Simulation summary

## RhPtTe3 (P63mc, no. 186)
r2SCAN+rVV10 results
exfoliation energy: 40.3 meV Å⁻²
non-dispersion part of the exfoliation energy: 17.0 meV Å⁻²

## V4Ga3FeLa8O24 (P-1, no. 2)
hybrid DFT (HSE06) results
total magnetic moment per atom: 0.07 Bohr magnetons per atom

## Pt3NiTa2 (Pmm2, no. 25)
DFT (r2SCAN) results
shear modulus μ: 92 GPa
Young's modulus of elasticity: 248 GPa

## Cu3VSe4 (Fmm2), (111) surface
DFT (r2SCAN) results
remark: may be polar
surface energy γ: 0.52 J/m^2

## LiNaTe (Pnma, no. 62), (100) facet, against: InP
band alignment (HSE06, as a correction to r2SCAN+rVV10) results
remark: about 0.9 eV more on a face of like energy
hybrid-functional (HSE06) hole barrier ΔE_v from InP for the most stable surface: -1.76 eV
lower of the HSE06 electron and hole injection barriers from InP: -1.76 eV

## Mo3ZrO8 (P-3m1, no. 164)
hybrid DFT (HSE06) results
calculated E_gap: 1.64 eV

## Zr3CaC2N2 (R-3m, no. 166), (01-15) facet
DFT (r2SCAN) results
work function Φ: 2.68 eV

## RhZnTe (P-3m1, no. 164)
r2SCAN+D4 results
volume per atom: 19.0 Å³/atom

## Rh2BiTe3 (P21, no. 4)
DFT (r2SCAN) results
formation enthalpy: -0.42 eV/atom

## nickel trialuminide (C2/m, no. 12), (11-3) facet, treated as non-magnetic
DFT (r2SCAN) results
work function Φ: 4.48 eV

## TiCu2BaS4 (Ama2, no. 40)
r2SCAN+rVV10 results
formation enthalpy: -1.37 eV/atom

## CdMg4O5 (C2/m, no. 12)
DFT (r2SCAN) results
volume per atom: 10.1 Å³/atom

## MoLaO5 (P21/c, no. 14), substitutional N impurity at the O site (N(O))
the study of a defect (r2SCAN, along one configuration coordinate) results
defect electron-phonon coupling strength (Huang-Rhys S): 26.5
acceptor-related photoluminescence bandwidth (room temperature): 0.79 eV

## CdAg2GeS4 (Pc, no. 7)
HSEsol results
calculated E_gap: 1.97 eV
experimental value: CdAg2GeS4 (Pna21): band gap = 2.32 eV (UV/vis/NIR diffuse reflectance)

## VCuO3 (C2/m, no. 12)
r2SCAN+U results
shear modulus μ: 31 GPa
Young's modulus of elasticity: 85 GPa

## rhombohedral Bi2Te3 (R-3m)
optB86b-vdW results
total magnetic moment per atom: 0.00 Bohr magnetons per atom

## NiMn3Ge3 (Pnma, no. 62), (111) facet
DFT (r2SCAN) results
surface energy γ: 1.26 J/m^2

## Nd14O20Se (P-3, no. 147)
r2SCAN+U results
formation enthalpy: -3.60 eV/atom

## AlRe4V3 (I4/mmm, no. 139), (100) facet
DFT (r2SCAN) results
surface energy γ: 3.18 J/m^2

## Cr5Al4Se12 (P2/m, no. 10)
r2SCAN+rVV10 results
ρ_calc: 4.67 g cm⁻³
energy above the lowest-energy combination of other phases: 37 meV atom⁻¹
atomization energy per atom: 4.01 eV/atom
total density of states (TDOS) at E_F: 0.23 per eV per atom

## WIn3Tl3O12 (R3, no. 146)
hybrid DFT (HSE06) results
calculated direct gap E_g^dir: 2.36 eV

## strontium metatantalate (P4/mmm, no. 123)
a learned potential, on a structure that the potential relaxed and DFT didn't results
mean atomic volume of the structure optimised with a machine-learned potential and not with DFT: 13.56 Å³/atom
ΔE_f with both energy and relaxation from an ML potential instead of DFT: -3.287 eV/atom
ML-potential decomposition energy (negative if stable, structure relaxed by the potential and not by DFT): 30 meV atom⁻¹
experimental value: SrTa2O6 (Pnma): volume = 13.12 Å³/atom (diffraction)

## Sr4Ta4O15 (Cm, no. 8)
a learned potential, on slabs that it relaxed and DFT didn't results
weighted surface energy ⟨γ⟩ from the Wulff construction (slabs optimised with an ML potential, not with DFT): 1.00 J/m^2
relative area of the predominant {hkl} family on the equilibrium crystal shape (ECS), from MLIP-optimized slabs without DFT reoptimization: 45 %
flatness of the Wulff construction from slabs optimized with a machine-learned interatomic potential and not with DFT: 1.97
Wulff shape elongation (MLIP-relaxed slabs, no DFT relaxation): 1.13
ECS sphericity from MLFF-relaxed slabs without DFT relaxation: 0.84

## NbPo2 (P63/mmc, no. 194), scheme: MBD-FI, parts: layers
HSE06 without dispersion (on r2SCAN+rVV10's structures) results
HSE06 exfoliation energy without dispersion correction: 0.7 meV Å⁻²